First-principles data

compound  symmetry  system  observed  method  remark  result
Co$_{8}$Pt  I4/mmm, No. 139  -  -  DFT (PBEsol)  -  D(E) averaged from about 0.2 eV below to about 0.2 eV above E$_{F}$ 1.056 states/eV per atom; spin polarization around the Fermi energy -66.94 %; G$_{VRH}$ 118.1 GPa; E$_{Hill}$ 305.1 GPa; elastic constant C$_{11}$ 431.8 GPa; elastic constant C$_{12}$ 106.5 GPa
Cu$_{7}$Pb  I4/mmm, No. 139  fixed Fe$_{7}$Pb cell  -  optB86b-vdW  -  D(E) averaged from about 0.2 eV below to about 0.2 eV above E$_{F}$ 0.296 states/eV per atom
lead(II) sulfide (PbS)  Pm$\bar{3}$m, No. 221  -  -  mBEEF  -  D(E) averaged from about 0.2 eV below to about 0.2 eV above E$_{F}$ 0.207 states/eV per atom; average Fermi velocity 3.532 10⁵ m/s
Co$_{5}$Si$_{3}$  Cmmm, No. 65  fixed Co$_{5}$Ge$_{3}$ cell  -  r2SCAN meta-GGA  -  D(E) averaged from about 0.2 eV below to about 0.2 eV above E$_{F}$ 0.646 states/eV per atom; spin polarization around the Fermi energy -14.30 %; largest local spin magnetic moment μ$_{spin}$ 1.401 Bohr magnetons
IrNbTa  Fmmm, No. 69  -  -  DFT-LDA  -  D(E) averaged from about 0.2 eV below to about 0.2 eV above E$_{F}$ 0.856 states/eV per atom
PoY  Fm$\bar{3}$m, No. 225  -  -  HSE06 hybrid DFT  -  D(E) averaged from about 0.2 eV below to about 0.2 eV above E$_{F}$ 0.517 states/eV per atom; average Fermi velocity 9.055 10⁵ m/s
A15 GeMo$_{3}$  -  -  -  DFT (PBEsol)  doubtful  D(E) averaged from about 0.2 eV below to about 0.2 eV above E$_{F}$ 0.439 states/eV per atom
Au3Al  I4/mmm  on the lattice of Pd3Al  -  r2SCAN meta-GGA  -  D(E) averaged from about 0.2 eV below to about 0.2 eV above E$_{F}$ 0.252 states/eV per atom; average Fermi velocity 13.22 10⁵ m/s
Fe$_{9}$Pt  P$\bar{6}$m2, No. 187  fixed Ru$_{9}$Pt cell  -  WC  -  D(E) averaged from about 0.2 eV below to about 0.2 eV above E$_{F}$ 1.446 states/eV per atom; spin polarization around the Fermi energy -75.00 %; largest local spin magnetic moment μ$_{spin}$ 2.804 Bohr magnetons
AgAs$_{2}$AuCa$_{2}$  P$\bar{6}$m2, No. 187  -  -  r2SCAN meta-GGA  -  D(E) averaged from about 0.2 eV below to about 0.2 eV above E$_{F}$ 0.022 states/eV per atom
AsPdRh  P$\bar{6}$2m, No. 189  -  -  r2SCAN-L  -  D(E) averaged from about 0.2 eV below to about 0.2 eV above E$_{F}$ 0.286 states/eV per atom
Ag$_{4}$Si$_{3}$Sr$_{2}$  I$\bar{4}$m2, No. 119  -  -  DFT (PBEsol)  doubtful  D(E) averaged from about 0.2 eV below to about 0.2 eV above E$_{F}$ 0.318 states/eV per atom
Cu$_{6}$Ge  R$\bar{3}$m, No. 166  -  -  HSE06 hybrid DFT  -  D(E) averaged from about 0.2 eV below to about 0.2 eV above E$_{F}$ 0.216 states/eV per atom
Cu$_{2}$Ni  C2/m, No. 12  at 16 gigapascals  -  r2SCAN meta-GGA  -  D(E) averaged from about 0.2 eV below to about 0.2 eV above E$_{F}$ 0.617 states/eV per atom
IrNb$_{4}$Ti$_{5}$  P4/mmm, No. 123  fixed Ti$_{5}$Mo$_{4}$Ir cell  -  DFT-LDA  -  D(E) averaged from about 0.2 eV below to about 0.2 eV above E$_{F}$ 1.324 states/eV per atom
Al$_{4}$LaNb$_{2}$  I4/mmm, No. 139  -  -  MVS  -  D(E) averaged from about 0.2 eV below to about 0.2 eV above E$_{F}$ 0.760 states/eV per atom
NV$_{2}$Zr  Cmmm, No. 65  -  -  DFT-LDA  -  D(E) averaged from about 0.2 eV below to about 0.2 eV above E$_{F}$ 1.060 states/eV per atom; average Fermi velocity 2.113 10⁵ m/s
Pb2CdSSe2  I4mm  -1.6% biaxial strain in the (001) plane  -  DFT-LDA  -  D(E) averaged from about 0.2 eV below to about 0.2 eV above E$_{F}$ 0.069 states/eV per atom
MoPd$_{4}$W  P4/mmm, No. 123  -  -  DFT (PBEsol)  -  D(E) averaged from about 0.2 eV below to about 0.2 eV above E$_{F}$ 0.748 states/eV per atom
Ga$_{2}$In  I4/mmm, No. 139  +2% strain applied along the [100] axis  -  r2SCAN meta-GGA  doubtful: the k-mesh, or the interpolation on it, may be too coarse  D(E) averaged from about 0.2 eV below to about 0.2 eV above E$_{F}$ 0.360 states/eV per atom; average Fermi velocity 12.44 10⁵ m/s; elastic strain energy 1.742 meV per atom; σ$_{uniaxial}$ (tensile > 0) 0.853 GPa
LaMnGe  P4/nmm  -  ordered moment 3.58 μB (for Mn, 2 K, neutron powder diffraction)  DFT (PBEsol)  -  D(E) averaged from about 0.2 eV below to about 0.2 eV above E$_{F}$ 0.821 states/eV per atom; spin polarization around the Fermi energy -70.80 %; largest local spin magnetic moment μ$_{spin}$ 1.990 Bohr magnetons; MAE (positive for easy axis) 0.214 meV per atom; volumetric magnetocrystalline anisotropy K$_{mc}$ (positive for easy axis, negative for easy plane) 1.677 MJ/m³; μ$_{orb}$ of the most magnetic element 0.015 Bohr magnetons
Ag$_{2}$Se$_{3}$  Immm, No. 71  -  -  r2SCAN meta-GGA  -  D(E) averaged from about 0.2 eV below to about 0.2 eV above E$_{F}$ 0.331 states/eV per atom
AgCu6  R-3m  -  -  DFT (PBEsol)  -  D(E) averaged from about 0.2 eV below to about 0.2 eV above E$_{F}$ 0.308 states/eV per atom
SrZn5  F-43m  -  -  MS-PBEl  -  D(E) averaged from about 0.2 eV below to about 0.2 eV above E$_{F}$ 0.369 states/eV per atom
CrIrMn$_{2}$  Fm$\bar{3}$m, No. 225  -  -  rSCAN  doubtful: the run may have ended in a false, metastable or unconverged electronic or spin state  D(E) averaged from about 0.2 eV below to about 0.2 eV above E$_{F}$ 1.209 states/eV per atom; average Fermi velocity 2.069 10⁵ m/s; spin polarization around the Fermi energy 75.94 %; largest local spin magnetic moment μ$_{spin}$ 3.749 Bohr magnetons
Co$_{2}$Fe$_{3}$Pd$_{3}$  Pmmm, No. 47  -  -  BEEF-vdW  -  D(E) averaged from about 0.2 eV below to about 0.2 eV above E$_{F}$ 0.821 states/eV per atom; spin polarization around the Fermi energy -68.08 %; largest local spin magnetic moment μ$_{spin}$ 2.990 Bohr magnetons
Al$_{4}$Nb$_{2}$Y  I4/mmm, No. 139  -  -  HSEsol  -  D(E) averaged from about 0.2 eV below to about 0.2 eV above E$_{F}$ 0.345 states/eV per atom; G$_{VRH}$ 90.57 GPa; E$_{Hill}$ 219.4 GPa; elastic constant C$_{11}$ 225.0 GPa; elastic constant C$_{12}$ 95.11 GPa; elastic constant C$_{13}$ 62.62 GPa
AsCHf$_{2}$  P6$_{3}$/mmc, No. 194  -  -  v2-sregTM  -  D(E) averaged from about 0.2 eV below to about 0.2 eV above E$_{F}$ 0.462 states/eV per atom
AlF$_{6}$K$_{2}$  P$\bar{3}$m1, No. 164  at 15 gigapascals  -  r2SCAN meta-GGA  -  D(E) averaged from about 0.2 eV below to about 0.2 eV above E$_{F}$ 1.223 states/eV per atom
tantalum diselenide (TaSe$_{2}$)  Fmm2, No. 42  biaxial ε$_{∥}$ = -1%, (010) plane  -  optB86b-vdW  -  D(E) averaged from about 0.2 eV below to about 0.2 eV above E$_{F}$ 0.807 states/eV per atom; average Fermi velocity 2.633 10⁵ m/s
FeTaTi$_{2}$  P4/mmm, No. 123  -  -  WC  -  D(E) averaged from about 0.2 eV below to about 0.2 eV above E$_{F}$ 0.859 states/eV per atom; average Fermi velocity 3.229 10⁵ m/s
Mo2S3  P21/m  -  -  AM05  doubtful: the average over energy may be far from the value at the Fermi level itself, and can even change the other way  D(E) averaged from about 0.2 eV below to about 0.2 eV above E$_{F}$ 0.447 states/eV per atom